| formula | symmetry | case | theory | volume [Å³/atom] | experiment |
|---|---|---|---|---|---|
| hexagonal close-packed tantalum | - | - | DFT-PBEsol | 18.1 | Ta (P-421m): volume 18.34 Å³/atom (diffraction) |
| rock-salt europium telluride | Fm-3m | - | DFT-r2SCAN | 34.9 | volume 35.68 Å³/atom (diffraction) |
| CoNiSi2 | P21 | -1.2% uniaxial strain along [100] | PET-OMAD-S (machine-learned potential) | 10.7 | - |
| WTi | Cmmm | (010) biaxial strain, ε = +1% | DFT-r2SCAN | 16.2 | - |
| GaScO3 | R3c | - | SevenNet-0 (machine-learned potential) | 11.0 | - |
| TaHfSi | Amm2 | +1.5% uniaxial deformation along [010] | CHGNet 0.3.0 (machine-learned potential) | 17.5 | - |
| IrRu3 | Pmm2 | - | r²SCAN+rVV10 | 13.6 | - |
| AgPdRb2F6 | I4/mmm | -1% uniaxial deformation along [001] | PW91 | 17.1 | - |
| beta-Fe2PO5 | - | (001) biaxial strain, ε = -2% | MACE-MPA-0 (machine-learned potential) | 11.4 | unstrained Fe2PO5 (I41/amd): volume 11.08 Å³/atom (293 K, diffraction) |
| body-centered cubic vanadium | - | (110) biaxial strain, ε = +0.5% | PET-MAD-S 1.6 (machine-learned potential) | 13.5 | unstrained V (Im-3m): volume 13.83 Å³/atom (diffraction) |
| ordered W0.5Mo0.5S0.5Te1.5 | P3m1 | - | rVV10 | 24.3 | - |
| SnNiCuAg | Pmm2 | - | DFT-PBEsol | 14.8 | - |
| face-centered cubic ruthenium | - | - | DFT-PBE | 13.8 | Ru (P63/mmc): volume 13.55 Å³/atom (diffraction) |
| Ag2Cu3Se4 | P-43m | +1.6% biaxial strain in the (001) plane | DFT (LDA) | 21.1 | - |
| SnPb2SeTe2 | P-3m1 | - | SevenNet-0 (machine-learned potential) | 32.8 | - |
| Pd3Bi2Se2 | C2/m | +1% biaxial strain in the (010) plane | MACE-MPA-0 (machine-learned potential) | 22.9 | - |
| Al2GaIn3Sb6 | P-4m2 | (001) biaxial strain, ε = +2% | DFT-r2SCAN | 32.7 | - |
| CsCl-type YCd | - | - | DFT-PBEsol | 25.1 | volume 25.72 Å³/atom (diffraction) |
| ZnS (zinc sulfide) | P6_3/mmc | - | vdW-DF-cx | 16.2 | ZnS (16-layer polytype, P63mc): volume 19.78 Å³/atom (diffraction) |
| YSc2AlN4 | P2/m | - | DFT-r2SCAN | 11.6 | - |
| cubic calcium titanate | Pm-3m | - | TPSS | 11.6 | CaTiO3 (Pnma): volume 11.18 Å³/atom (diffraction) |
| Li2La2Ti3O10 | I4/mmm | -1% biaxial strain in the (110) plane | PET-OMat-S (machine-learned potential) | 11.6 | - |
| AgCuSe (copper silver selenide) | P4/nmm | +1% uniaxial deformation along [110] | PET-OMAD-S (machine-learned potential) | 16.8 | unstrained AgCuSe (Pmmn): volume 17.57 Å³/atom (diffraction) |
| TiMo3N2 | Imm2 | - | DFT (LDA) | 11.5 | - |
| 2H-CuAlO2 | P6_3/mmc | - | rigid-ion Morse (force field) | 9.8 | volume 9.99 Å³/atom (diffraction) |
| PdNi3 | Fm-3m | - | EAM (force field) | 12.4 | - |
| ordered MoS0.5Se0.5Te | P3m1 | (0001) biaxial strain, ε = -1.5% | PBE+D3(BJ) | 20.5 | - |
| OsMg4N4 | P-43m | - | PET-OMat-S (machine-learned potential) | 12.7 | - |
| Cd4Hg2SeS5 | P3m1 | +4.5% biaxial strain in the (11-20) plane | PET-OMAD-S+D3(BJ) (machine-learned potential) | 25.7 | - |
| TaSn2ScO6 | Amm2 | - | TPSS | 13.9 | - |
| ordered Cd0.5Zn0.5S | P3m1 | (0001) biaxial strain, ε = -0.5% | Stillinger-Weber (force field) | 22.0 | - |
| Nb3Ta2C2N3 | Amm2 | (001) biaxial strain, ε = +2.4% | MACE-MPA-0 (machine-learned potential) | 11.6 | - |